crystal & symmetry & case & experiment & method & result \\
\hline
orthorhombic K2NaInP2 & Ibam & - & - & r2SCAN+rVV10 & pressure coefficient of the mean refractive index -7.70 10⁻³ per GPa; largest stress-optical coefficient 26.14 per TPa; max. AOFM for longitudinal acoustic waves 20.14 10⁻¹⁵ s³/kg; max. Brillouin FOM (n⁷p²/ρv) 83.0 10⁻⁹ m² s/kg \\
Zr5In2C3 & R-3m & - & - & r2SCAN & formation energy -0.9 eV/atom \\
LaPt2Si2 & P4/nmm & - & - & r2SCAN & crystallographic density D_x 10.62 g cm⁻³; signed distance to the hull of all other phases (positive above) -83 meV atom⁻¹; cohesive energy (E_coh) 6.11 eV/atom; electronic DOS g(E_F) 0.49 per eV per atom \\
3R-MoS2 & R3m & - & MoS2 (P63/mmc): electron mass = 0.85 m_e (approximate, electron-doped surface layer, density of order 1e13 cm-2, ARPES) & r2SCAN+D4 & DOS effective mass of electrons m_de 3.71 m_e; minimum CB to CB+1 separation ΔE_min around the CBM 0.76 eV; lightest principal electron mass 0.50 m_e; effective electron mass m_n* in the direction of largest mass 4.78 m_e; energy of the next band above the CBM at the same k-point, relative to the CBM 1.44 eV; m*_DOS,h 0.76 m_e \\
tetragonal LiBi2 & P4/mmm & - & - & r2SCAN & volume 27 Å³/atom \\
rhombohedral ZrBr & R-3m & wavelength: 633, thickness: 10 & - & r2SCAN+rVV10 & localized surface plasmon resonance quality factor −ε_1/ε_2 at 633 nm 0.00; hyperbolic bandwidth 0.00 eV \\
cubic Cs2NaSbCl6 & - & - & - & DD-RSH-CAM with spin-orbit coupling & calculated bandgap energy 5.2 eV \\
hexagonal ScBeSi & P63/mmc & - & - & phonons alone in r2SCAN, at 300 K & electron mean free path λ at 300 K (r2SCAN) 9.5 nm \\
orthorhombic InHfTaN4 & Ima2 & - & - & r2SCAN & formation energy -1.1 eV/atom \\
PbHfO3 & Amm2 & - & PbHfO3 (perovskite, Pbam): band gap = 3.4 eV (optical measurement) & HSE06 & calculated minimum direct band gap 3.27 eV; crystallographic density D_x 10.14 g cm⁻³; signed distance to the hull of all other phases (positive above) 44 meV atom⁻¹ \\
monoclinic ReAlSi & C2 & - & - & HSE06 & calculated minimum direct band gap 1.23 eV \\
triclinic FeSi4P4 & P1 & - & band gap = 1.18 eV (powder, diffuse reflectance) & r2SCAN & calculated bandgap energy 1.3 eV \\
NaLiZnBr4 & I-4 & - & - & r2SCAN+rVV10 & magnetic moment per atom 0.0 μ_B/atom \\
tetragonal Pt2TeBr2 & I-4m2 & temperature: 300, carriers: electrons, doping: 19 & - & AMSET in r2SCAN with spin-orbit coupling & S (AMSET, n_e = 10¹⁹ cm⁻³, T = 300 K) -291 μV K⁻¹ \\
orthorhombic GeOCl2 & Cmc21 & - & - & r2SCAN & volume 29 Å³/atom \\
cubic perovskite CsCdF3 & Pm-3m & gap: HSE06, wavelength: 589, thickness: 500 & - & r2SCAN with independent particles and HSE06's gap, at long wavelengths & long-wavelength refractive index (IPA) 1.57; static birefringence Δn (IPA) 0.000 \\
rhombohedral Hg3TaS2 & R3m & - & - & optB86b-vdW & crystallographic density D_x 10.07 g cm⁻³; electronic DOS g(E_F) 0.61 per eV per atom \\
orthorhombic ordered K1.5Na0.5NiSe2 & Pmm2 & - & - & r2SCAN+rVV10 & crystallographic density D_x 3.96 g cm⁻³; signed distance to the hull of all other phases (positive above) 39 meV atom⁻¹; cohesive energy (E_coh) 3.38 eV/atom \\
Sc3HgC & Pm-3m & - & - & r2SCAN & magnetic moment per atom 0.1 μ_B/atom \\
SrPtSbH & P3m1 & - & - & r2SCAN & crystallographic density D_x 8.10 g cm⁻³; signed distance to the hull of all other phases (positive above) 49 meV atom⁻¹; cohesive energy (E_coh) 3.91 eV/atom; electronic DOS g(E_F) 0.35 per eV per atom \\
orthorhombic ZrTaB2 & Amm2 & - & - & r2SCAN & calculated bandgap energy 0.0 eV \\
MoPTe & P63/mmc & - & - & r2SCAN & E_g^dir (r2SCAN starting bands) 1.09 eV \\
cubic Li2CuSb & F-43m & - & - & r2SCAN & crystallographic density D_x 5.30 g cm⁻³; signed distance to the hull of all other phases (positive above) 33 meV atom⁻¹; cohesive energy (E_coh) 2.87 eV/atom \\
triclinic (H3O)LiSO4 & P1 & - & - & r2SCAN & formation energy -1.4 eV/atom \\